Computed values

We ran DFT (PBEsol) on TlSe-type thallium indium sulfide and found that its hole effective mass (harmonic mean over directions) is 0.500 mₑ.
We ran PET-OMat-S (machine-learned potential) on CdZn2S3 (P63mc) and found that its K0 is 61 GPa.
When Sn3WO8 (#3) is calculated with CHGNet 0.3.0 (machine-learned potential), the K0 is 40 GPa.
When AuSn (hexagonal, P63/mmc) is measured, the formation enthalpy is -30.5 kJ/mol (298 K). When AuSn (P3m1) is calculated with DFT (PBE), the formation energy from the elements is 0.0 eV/atom.
Experimentally, CdTe (hexagonal, P63mc) has an optical gap of 1.41 eV (SILAR-grown polycrystalline film, 272 nm thick, grain size about 22 nm). When hexagonal cadmium(II) telluride ((11-20)-plane biaxial strain: -2%) is calculated with revPBE+SOC, the calculated band gap is 0.6 eV.
We ran DFT (LDA) on AlB3N3P (#8) (under uniaxial strain of -1% in the [001] direction) and found that its longest N–neighbour distance in the first coordination sphere is 1.616 angstrom and its mean lateral strain ε_lat is 0.150 %.
We ran DFT (PBEsol) on Zr2NbCN2 (Immm) (on the lattice of Ti2NbCN2) and found that its calculated band gap is 0.0 eV.
When Zr9Cr3ReC (#194) is calculated with DFT (PBE), the formation energy from the elements is -0.1 eV/atom.
When Au2Cu (#194) is calculated with DFT (PBEsol), the near-Fermi-level density of states (DOS, window half-width ≈ 0.2 eV) is 0.291 states/eV per atom.
We ran HSE06@PBE on MgCd2Te3 (#156) and found that its calculated smallest direct gap is 1.809 eV.
Experiment gives unstrained YTaO4 (C2/c) a band gap of 5.0 eV (transmittance). We ran HSE06@PBE on yttrium orthotantalate (YTaO4) (#119) ((001)-plane biaxial strain: +2.4%) and found that its calculated smallest direct gap is 4.747 eV.
We ran DFT (PBEsol) on manganese nickel nitride (Mn3NiN) (#115) and found that its magnetic moment per atom is 0.0 μB per atom.
When Mg2Mn3O5 (#12) is calculated with PBE+U, the volume is 11 Å^3/atom.
We ran DFT (r2SCAN) on ordered Ga0.75Al0.25P (#8) ((010)-plane biaxial strain: +2%) and found that its hole effective mass (harmonic mean over directions) is 0.260 mₑ, its energy relative to the unstrained structure is 9.582 meV/atom and its average in-plane normal stress (+ tensile, − compressive) is 3.763 GPa.
We ran DFT (PBE) on VWO5 (#31) (magnetic ordering: ferromagnetic) and found that its volume is 13 Å^3/atom.
When a sheet of HfSn2S3Se3 is calculated with DFT (PBE), the hole effective mass (harmonic mean over directions) is 0.228 mₑ.